Calculated properties

HSE06@PBE run on GaAlSb2(010) surface in Pmc21, t_film = 7.5 Å finished: ionisation energy = 5.0 eV
vdW-DF-cx run on Ba2CuO3 in Immm, neutral Ba vacancy, 30-atom cell finished: average DOS within approximately ±0.4 eV of the Fermi level = 0.245 states/eV per atom
r2SCAN run on B1 CdO(001) surface, t_film = 18.8 Å finished: E_vac − E_CBM = 4.8 eV
AM05 run on hexagonal perovskite CsMgCl3(11-20) surface, t_film = 14.9 Å finished: calculated lowest direct band-gap energy E_dir = 5.043 eV; vs experiment: bulk CsMgCl3 (P63/mmc): band gap = 8.5 eV
MACE-MPA-0+D3(BJ) (machine-learned potential) run on InGaSe2 in P-3m1 finished: second-order elastic constant C44 = 11.38 GPa, Poisson's ratio (Hill) = 0.270
r2SCAN run on YCuAs2(100) surface in P4/nmm, t_film = 5.8 Å finished: surface energy σ = 1.3 J/m^2
PBEsol run on Li5Al4 in P-3m1 finished: lowest ω_opt(Γ) (< 0 if imaginary) = 116.2 1/cm
PBEsol run on KY2CuS4 in Cmcm finished: ΔEf = -1.7 eV per atom
PBE run on GaSb, film with its surfaces parallel to the (110) planes, approximately 9 Å thick finished: ionisation energy = 4.5 eV
HSEsol run on GeSi2 in P-3m1, C at the Ge position (CGe), 1 out of 8 finished: calculated width of the largest electronic gap close to EF = 0.682 eV, calculated energy gap between occupied and unoccupied states = 0.682 eV
LDA run on rock-salt LaTe(110) surface, t_film = 13.6 Å (remark: doubtful) finished: average DOS within approximately ±0.2 eV of the Fermi level = 0.611 states/eV per atom
PBEsol run on Sr2TiTaO6 in P4/mmm, neutral O vacancy (VO) (next to 2 Ti), 30-atom simulation cell finished: mean radial displacement of the defect's first coordination shell (positive outward) = 0.033 Å, maximum host-atom displacement = 0.076 Å